## α-cristobalite SiO2(101) with 4.9 single silanols per nm², etch step (*O)3SiH + HCl(g) → (*O)2SiHCl + *OH (HCl breaking the Si-O back bond), 1.63 nm² cell
r2SCAN+rVV10 results
remark: charges from the smooth valence density
total Bader charge of the atoms that came from the gas (at the transition state): -0.07 e
total Bader charge of the atoms that came from the gas (with the products adsorbed): -0.09 e

## clean W(110) surface, C atom (in C8H13Pt; bonded to 3 H and Pt, and to W of the surface) of reacted Pt(MeCp)Me3 (split into C8H13Pt (on W) and CH3 (on W)), 0.88 nm⁻² coverage
r2SCAN+rVV10 results
remark: other products may be lower
shortest bond length C-H: 1.09 Å
longest bond length C-H: 1.17 Å
bond length C-Pt: 2.12 Å
bond length C-W (to the surface): 2.51 Å
height above the adsorbate-free surface's top heavy atom: 2.4 Å

## (0001)-oriented α-Al2O3 with its surface hydroxylated to 15.3 bridging OH per nm², Si atom (bonded to 2 H, and to O of the surface) of intact adsorbed SiH2, 0.73 nm⁻² coverage
r2SCAN ΔSCF on r2SCAN+rVV10 geometries results
remark: its lab check passed, but had no case like this
core-level Si 2p3/2 binding energy (from the vacuum level of the adsorbate-free surface, calibrated to one measured line): 104.13 eV

## Si(111) with an overlayer of SiO2, O atom (bonded to 2 Si at 1.61 to 1.65 Å with an angle of 152°; 4.2 Å from the defect's centre; 0.9 Å into the amorphous SiO2 from the interface) at interstitial H (charge -1; 0.6 Å into the amorphous SiO2 from the interface) in a stack
PBEsol ΔSCF on HSE06 geometries results
remark: atoms' shifts narrowly missed their lab check; one small model of the interface; a lower structure may be missing
core-level O 1s binding-energy shift (relative to the same atom without the defect): -0.33 eV
initial-state part of the O 1s shift (relative to the same atom without the defect): -0.33 eV
final-state (screening) part of the O 1s shift (relative to the same atom without the defect): 0.00 eV

## MoSi2 [I4/mmm], Pd on Si's site
PBEsol results
remark: not checked against measurements
formation energy relative to that of Pd's most stable site (extreme Mo-rich limit, where a native defect costs no energy): 0.00 eV
formation energy relative to that of Pd's most stable site (extreme Si-rich limit, where a native defect costs no energy): 4.99 eV
formation energy relative to that of Pd's most stable site (chemical potentials midway between their two extremes): 0.68 eV

## Co/Si-terminated CoSi(100) with H in a subsurface interstitial position, weakest-bound H at 10.3 atoms/nm² (8/cell), most stable site at 2.15–4.3 Å depth, others still adsorbed
rev-vdW-DF2 results
remark: metastable, as a structure with two adatoms bonded lies lower
vibrational frequency of H in the fixed host (lowest of three modes): 1024 cm⁻¹
vibrational frequency of H in the fixed host (middle of three modes): 1129 cm⁻¹
vibrational frequency of H in the fixed host (highest of three modes): 1152 cm⁻¹

## clean Cu(111) surface, reaction Hf(NMe2)4 → C8H23HfN4* + H* (by C-H scission; Hf(NMe2)4 = tetrakis(dimethylamido)hafnium) at a full inhibitor layer of (dimethylamino)dimethyl(octyl)silane (bound by SiMe2(nOct)(NMe2) → SiC12H28N* + ½ H2; 1.3 per nm²), 1.48 nm² surface unit cell
r2SCAN+rVV10 results
remark: an unconfirmed saddle; the inhibitors move aside, over an unknown barrier
Bader charge of the reacting C atom at the transition state: 0.57 e
Bader charge of the reacting H atom at the transition state: -0.27 e

## cubic Li2PdAl [F-43m, No. 216]
PBEsol results
remark: not checked against measurements
electron-phonon coupling constant λ: 0.356
transport electron-phonon coupling constant λ_tr: 0.374
logarithmic average phonon energy ω_log: 18.2 meV

## Si dangling bond backed by two C and one N near the nitrided SiO2/4H-SiC(11-20) interface, 0.6 Å into the 4H-SiC from interface 1, total charge 0, reaction: Si-H → bare Si + H in a nearby bond
HSE06 results
remark: one path at one site in one model; the bonds that change differ from those named; this method missed its lab check
forward barrier: 3.25 eV
reverse barrier: 0.60 eV
reaction energy (final less initial state): 2.66 eV

## gaseous Hf(iPr)Cl3, name: trichloro(isopropyl)hafnium
binary-encounter-Bethe (BEB) theory on Hartree-Fock orbitals with an ωB97M-V threshold results
remark: not checked against measurements; Hartree-Fock's electronic state may differ from DFT's
total electron-impact ionization cross section at 10 eV: 0.0874 Å²
total electron-impact ionization cross section at 12 eV: 0.392 Å²
total electron-impact ionization cross section at 15 eV: 2.02 Å²
total electron-impact ionization cross section at 20 eV: 7.01 Å²
total electron-impact ionization cross section at 30 eV: 13.8 Å²
total electron-impact ionization cross section at 50 eV: 19.3 Å²

## splitting of an adsorbed Si2 molecule into 2 Si adatoms on Mo(321)
harmonic transition-state theory on optB88-vdW//rev-vdW-DF2 results
remark: the same calculation in rev-vdW-DF2 missed its lab check on barriers; an adsorbate's atoms are at most weakly bonded to each other
log10 of the forward rate constant in s⁻¹ (200 °C): 9.5
log10 of the forward rate constant in s⁻¹ (300 °C): 10.1
log10 of the forward rate constant in s⁻¹ (400 °C): 10.4

## aqueous conversion of [TaF3(OH)2(H2O)] (octahedral, singlet) to [TaOF3(H2O)2] (octahedral, singlet), H₂O(l) used to balance the equation
ωB97M-V/SMD//B3LYP-D4 with 12 explicit outer waters and a learned potential's vibrations results
remark: not checked against measurements; unsure by about 10 kJ/mol
standard Gibbs energy change at 25 °C: 0.0 kJ/mol

## otherwise Cl-passivated Si(001)-(2 × 1) surface, reaction SbH3(g) → SbH2* + H* (dissociative adsorption) at the two atoms of one dimer (bare Si and bare Si), 2.36 nm² surface cell
RPBE//r2SCAN+rVV10 results
remark: not checked against measurements
adsorption energy before reaction (negative if bound): -0.43 eV
reaction energy (from the separated reactants to the product): -1.99 eV

## amorphous oxide with a metal composition of In:Ga:Zn = 2:1:2, In atom (neighbours O at 2.09, 2.10, 2.12, 2.16 and 2.20 Å; nearest metal Zn at 3.01 Å; 4.8 Å from the defect) at an O vacancy (charge +1; the missing O was bonded to 2 Ga and 1 Zn; nearest metals Ga at 1.6 Å, Ga at 1.9 Å, Zn at 2.1 Å, Zn at 3.0 Å and In at 3.2 Å)
HSE06 on r2SCAN geometries results
remark: a learned potential made the glass; this form is never the stable one in HSE06
net s spin on the atom (in its PAW sphere): 0.002 electrons
net p spin on the atom (in its PAW sphere): 0.002 electrons
net d spin on the atom (in its PAW sphere): 0.001 electrons

## Y/Ta co-doped tetragonal HfO2 (P42/nmc) with 6.25% Y and 6.25% Ta on the cation sites, fully relaxed, single Hf28Y2Ta2O64 SQS
LDA results
remark: not checked against measurements; the tetragonal cell is distorted, and is tetragonal only on average
shortest edge of the pseudocubic cell: 5.014 Å
middle edge of the pseudocubic cell: 5.032 Å
longest edge of the pseudocubic cell: 5.098 Å

## TaCr2 [Fd-3m]
r2SCAN results
lattice constant a: 6.893 Å
experiment: a = 6.985 Å

## amorphous ternary oxide containing indium and gallium in a mole ratio of 3 to 1, O atom (of those within 4 Å) whose 1s level changes most at an O vacancy (charge +2)
HSE06 ΔSCF on r2SCAN geometries results
remark: not checked against measurements; a learned potential made the glass; without the cell's charged background, about 0.2 eV higher per unit of positive charge; some sites include a lasting rearrangement of the glass
core-level O 1s binding-energy shift (relative to its element's mean in the defect-free film, mean over 16 sites): 0.40 eV
core-level O 1s binding-energy shift (relative to its element's mean in the defect-free film, lowest of 16 sites): -0.12 eV
core-level O 1s binding-energy shift (relative to its element's mean in the defect-free film, highest of 16 sites): 1.15 eV
core-level O 1s binding-energy shift (relative to its element's mean in the defect-free film, mean over the 5 sites where it's bonded to 2 In and 1 Ga): 0.33 eV
core-level O 1s binding-energy shift (relative to its element's mean in the defect-free film, mean over the 4 sites where it's bonded to 3 In and 1 Ga): 0.27 eV
core-level O 1s binding-energy shift (relative to its element's mean in the defect-free film, mean over the 4 sites where it's bonded to 4 In): 0.34 eV

## [Hf(C2F3O2)(OH)3(H2O)2] in aqueous solution, distorted octahedral, singlet, ligand bound by 1 carboxyl O; ligand, in any protonation state: trifluoroacetate
B3LYP-D4/C-PCM with no outer waters results
bond length from Hf to the ligand's carboxyl O: 2.232 Å
shortest bond length from Hf to hydroxide: 1.996 Å
longest bond length from Hf to hydroxide: 2.001 Å
shortest bond length from Hf to water: 2.284 Å
longest bond length from Hf to water: 2.337 Å

## 2×1-reconstructed clean Si(001) surface at −3.0% biaxial in-plane strain, reaction Ge (adatom) + Si (top layer) → Ge (top layer) + Si (adatom) (an adatom's exchange into the top layer), surface cell area 2.22 nm²
transition-state theory on rev-vdW-DF2//r2SCAN+rVV10 results
remark: not checked against measurements; a spin crossing wasn't calculated; a structure isn't fully relaxed; its electronic state is in doubt
log10 of the rate constant of crossing the barrier in s⁻¹ (400 °C): 4.1
log10 of the rate constant of crossing the barrier in s⁻¹ (600 °C): 6.2
log10 of the rate constant of crossing the barrier in s⁻¹ (800 °C): 7.5
log10 of the rate constant of crossing the barrier in s⁻¹ (1000 °C): 8.4

## substitutional chlorine impurity (Cl_O) in an amorphous oxide of Ga and Zn in the atomic ratio 1:5, at an O position whose bonds to Zn were 1.90, 1.95, 1.99 and 2.06 Å long before the defect was created
HISS results
remark: a learned potential made the glass; not checked against measurements; one site in one model
reaction energy of filling the O vacancy (negative if favourable) (from ½Cl2, charge 0 when empty and +1 when filled, Fermi level at the conduction band minimum): -1.96 eV
reaction energy of filling the O vacancy (negative if favourable) (from ½Cl2, charge +2 when empty and +1 when filled, Fermi level at the conduction band minimum): -3.35 eV

## the gas-phase ion-pair formation e⁻ + C4H2 → C2H⁺ + C2H⁻ + e⁻, parent molecule: butadiyne
PBE0-D3(BJ)//ωB97X-D3(BJ) results
remark: not checked against measurements
thermochemical threshold energy at 0 K: 15.69 eV

## CH3CHCHC(CH3)O* → CH3CCHC(CH3)O* + H* on the Si-terminated CoSi2(111) surface
RPBE//rev-vdW-DF2 results
activation barrier from the adsorbed reactant: 0.55 eV
energy of the transition state relative to the gas-phase reactant: 0.31 eV

## gaseous Mg(iPr)Cl, name: chloro(isopropyl)magnesium
binary-encounter-Bethe (BEB) theory on Hartree-Fock orbitals with an ωB97M-V threshold results
remark: not checked against measurements
total electron-impact ionization cross section at 70 eV: 14.3 Å²
total electron-impact ionization cross section at 100 eV: 13.6 Å²
total electron-impact ionization cross section at 200 eV: 10.5 Å²
total electron-impact ionization cross section at 500 eV: 5.98 Å²
total electron-impact ionization cross section at 1000 eV: 3.58 Å²

## gaseous ZrCl(OH)3, name: chlorotrihydroxozirconium
r2SCAN-D4//ωB97X-D3(BJ) results
remark: not checked against measurements; a structure keeps a stray imaginary mode
adiabatic ionization energy: 10.18 eV

## clean amorphous InGaZnO4 surface, C atom (in CH3; bonded to 3 H, and to 2 Zn of the surface) of the adsorbed product of the step AlMe2* → AlMe* + Me* (earlier: AlMe3 monomer dissociates at its bond to Me), 0.86 nm⁻² coverage
PBEsol ΔSCF on r2SCAN+rVV10 geometries results
remark: its lab check passed, but had no case like this; one small patch, and a learned potential made the glass; the product may have lower forms
core-level C 1s binding energy (from the vacuum level of the adsorbate-free surface, calibrated to one measured line): 290.08 eV

## one Ni atom on defective free-standing monolayer 1H-MoS2 (a single V_S in the upper face) under 2% biaxial tension, adsorbed state reached from the upper face, periodic substrate layer of 80 atoms
r2SCAN+rVV10 results
highest filled level relative to the vacuum (on the atom's side): -5.85 eV
lowest empty level relative to the vacuum (on the atom's side): -4.78 eV

## the reaction cyclo[C(C)CCHC(CC)CHCH]* → CCHC(CC)CHCHCC* on Ru(0001) precovered with 9.8 O per nm², 1.02 nm² cell
rev-vdW-DF2 results
remark: not checked against measurements; the layer rearranges into a higher form than its reference, and a lower one may exist; an adsorbed state may be short-lived
reaction energy (each species adsorbed separately): 0.41 eV

## a-Si3N4 with an areal density of 4.3 per nm² for NH2 and 4.3 per nm² for NH, WCl5 adsorbed, 1.16 nm² surface unit cell
transition-state theory on rev-vdW-DF2//r2SCAN+rVV10 results
remark: not checked against measurements; includes a surface proton's move; one patch of a glass that a learned potential made; the slab has a lower form
Arrhenius activation energy of molecular desorption (250 °C): 1.99 eV
log10 of the rate constant of molecular desorption in s⁻¹ (150 °C): -4.9
log10 of the rate constant of molecular desorption in s⁻¹ (250 °C): -0.3
log10 of the rate constant of molecular desorption in s⁻¹ (350 °C): 2.7
log10 of the rate constant of molecular desorption in s⁻¹ (450 °C): 4.9

## hydroxylated monoclinic ZrO2(-111) with 4.5 bridging OH nm⁻², reaction O-H* + MoCl5 → O-MoCl4* + HCl at a full inhibitor layer of (dimethylamino)trimethylsilane (bound by SiMe3(NMe2) + H* → SiC3H9* + C2H7N; 3.0 per nm²), less one molecule per cell,, 1.33 nm² slab cell, gas phase at 10 Pa
transition-state theory on optB88-vdW//r2SCAN+rVV10 results
remark: not checked against measurements; from a constrained structure, not a true saddle; with estimated vibrations
Arrhenius activation energy of the reaction from the adsorbed state (400 °C): 0.42 eV
log10 of the rate constant of the reaction from the adsorbed state in s⁻¹ (400 °C): 10.4
log10 of the reverse rate constant in s⁻¹ (400 °C): 10.2
log10 of the reaction probability per collision (400 °C): 0.0

## otherwise clean AlN(11-20), reaction OH* → O* + H* (decomposition of an adsorbed fragment; the group's H moves to a surface N atom that is three or more bonds from its site, and its O atom bonds to a surface Al atom that is two bonds from its site) at two bonded surface atoms (Al-OH and N-H), 1.07 nm² surface cell
HSE06-D3(BJ)//r2SCAN+rVV10 results
remark: its k-points omit Γ, so the gap may be too wide
calculated gap of the thin slab with its surface states (before the step): 4.24 eV
highest occupied level of the slab (before the step, relative to vacuum): -6.46 eV
lowest unoccupied level of the slab (before the step, relative to vacuum): -2.22 eV
calculated gap of the thin slab with its surface states (at the transition state): 4.52 eV
calculated gap of the thin slab with its surface states (with the products adsorbed): 4.25 eV

## gaseous Mo(CO)2⁺, sextet, cation of: dicarbonylmolybdenum
B2GP-PLYP-D3(BJ)//ωB97X-D3(BJ) results
remark: the doublet is spin-contaminated, so the true gap may differ much
electronic energy of the doublet relative to the sextet: 0.57 eV

## cubic titanium(III) nitride (TiN) [Fm-3m, No. 225], random substitution of titanium by aluminum, concentration 24% on the titanium sublattice, 12.0 per 100 sites overall
PBEsol results
typical distance from Al to the nearest Al: 2.90 Å
typical distance from Al to the nearest Ti: 2.96 Å
typical distance from Al to the nearest N: 2.01 Å
typical distance from Ti to the nearest Ti: 2.91 Å
typical distance from Ti to the nearest N: 2.07 Å
typical distance from N to the nearest N: 2.85 Å